[DFT-PBE] Au2Cu [P-3m1], (0001) surface, 6.6 Å film: work function = 4.82 eV
[DFT-PBEsol] NiAg [P6̄m2, hexagonal], (112̄0) face, 6.7 Å film: work function = 4.47 eV
[DFT-PBEsol] Ta₂VC₃ [C2/c, monoclinic], (010) face, 9.3 Å film: work function = 4.26 eV
[DFT-PBE] TaIrTe₄ [Pmn2₁, orthorhombic], two-dimensional structure, 2 layers: work function = 4.16 eV
[DFT-PBEsol] Ni3Sn-type Ti₃In, (0001) face, 9.5 Å film: work function = 4.33 eV
[DFT-PBEsol] ordered Sn₀.₅Ge₀.₅ [R3̄m, rhombohedral], (0001) face, 14.4 Å film, hydrogen-capped: work function = 4.55 eV
[DFT-PBEsol] AlTaTe4, sheet: work function = 4.88 eV
[DFT-PBEsol] Ca2CuO2Cl2 [I4/mmm], (100) surface, 9.6 Å film: work function = 4.52 eV
[DFT (LDA)] ordered W₀.₅Mo₀.₅STe [Pm, monoclinic], two-dimensional structure, 1 layer: work function = 5.08 eV
[DFT-PBE] CaSi, slab model of the (001) surface, about 8 Å thick: work function = 3.45 eV
[DFT-PBEsol] Ta2NbSi6, (001) film, about 13 Å thick ({0001} on the underlying hexagonal axes), with Mo for the outermost Ta: work function = 4.45 eV
[DFT-PBEsol] ordered Ta₀.₅Nb₀.₅C [P4/mmm, tetragonal], (110) face, 8.9 Å film: work function = 3.66 eV
[DFT-PBEsol] V₅S₄ [I4/m, tetragonal], (110) face, 6.3 Å film: work function = 3.67 eV
[DFT-r2SCAN] B1 HfN, (110) face, 11.3 Å film: work function = 3.67 eV; vs measured: HfN (Fm-3m): work function = 3.7 eV
[DFT (LDA)] Fe2PtNi [Pmmm], (110) surface, 8.5 Å film: work function = 5.12 eV
[DFT-r2SCAN] Ru₂GaP [P2₁, monoclinic], (100) face, 14.1 Å film: work function = 4.62 eV
[DFT-PBEsol] rutile MoO₂ [P4₂/mnm, tetragonal], (001) face, 7.9 Å film: work function = 4.05 eV; vs measured: MoO2 (P21/c): work function = 5.9 eV (photoemission spectroscopy)
[DFT-r2SCAN] ordered Ga₀.₅Al₀.₅ [C2/m, monoclinic], (100) face, 4.7 Å film: work function = 4.31 eV
[PBE+D3] Cu, (110) face, 14.2 Å film: work function = 4.34 eV; vs measured: work function = 4.56 eV (fcc, (110) face)
[r²SCAN+rVV10] L1₂-ordered AgPt₃, (111) face, 4.5 Å film: work function = 5.36 eV
[DFT (LDA)] ScBSe₃ [I4̄m2, tetragonal], (100) face, 5.4 Å film: work function = 5.04 eV
[DFT-PBE] Si₂CGe [Cm, monoclinic], (010) face, 5.2 Å film: work function = 4.51 eV
[r²SCAN+rVV10] Ni₂CuSn [Ama2, orthorhombic], (010) face, 9.2 Å film: work function = 4.66 eV
[DFT-PBEsol] RuCuAl₂ [P4/mmm, tetragonal], (110) face, 8.7 Å film: work function = 4.78 eV
[DFT-PBEsol] Hf₂Au, slab model of the (110) surface, about 9 Å thick, with Cu for the outermost Au: work function = 3.77 eV
[DFT (LDA)] CaMn5S6 [C2/m], (100) surface, 16.6 Å film (remark: not the ground state): work function = 4.74 eV
[vdW-DF-cx] NbMoSe₄ [Cm, monoclinic], two-dimensional structure, 1 layer: work function = 5.59 eV
[DFT-HSE06] rock-salt SnSe, (110) face, 6.3 Å film (remark: doubtful): work function = 4.27 eV; vs measured: SnSe (Pnma): work function = 3.9 eV
[DFT-PBEsol] TaGa₃, slab model of the (100) surface, about 10 Å thick, with Cd for the outermost Ga: work function = 4.46 eV
[DFT-PBE] Ni, (001) face, 13.9 Å film: work function = 4.93 eV; vs measured: work function = 5.22 eV ((001) face)
[rev-vdW-DF2] Hf2SSeTe2 [Cm], sheet, 4 layers (remark: doubtful): work function = 4.95 eV
[DFT-PBE] purple plague (AuAl₂), (110) face, 8.6 Å film: work function = 4.69 eV